α-AgVO3 (C2/c): calculated and measured properties

Highest zone-center phonon (calculated without LO-TO splitting): calculated: DFT (r2SCAN) 911 cm⁻¹ | measured: 930 cm⁻¹ (powder, ATR-FTIR)
Volume: calculated: r²SCAN+U 14.45 Å³/atom; MACE-MPA-0 (machine-learned potential) 16.17 Å³/atom; r²SCAN+rVV10 13.57 Å³/atom; DFT (r2SCAN) 14.43 Å³/atom; DFT-PBEsol 14.31 Å³/atom | measured: 14.08 Å³/atom (diffraction)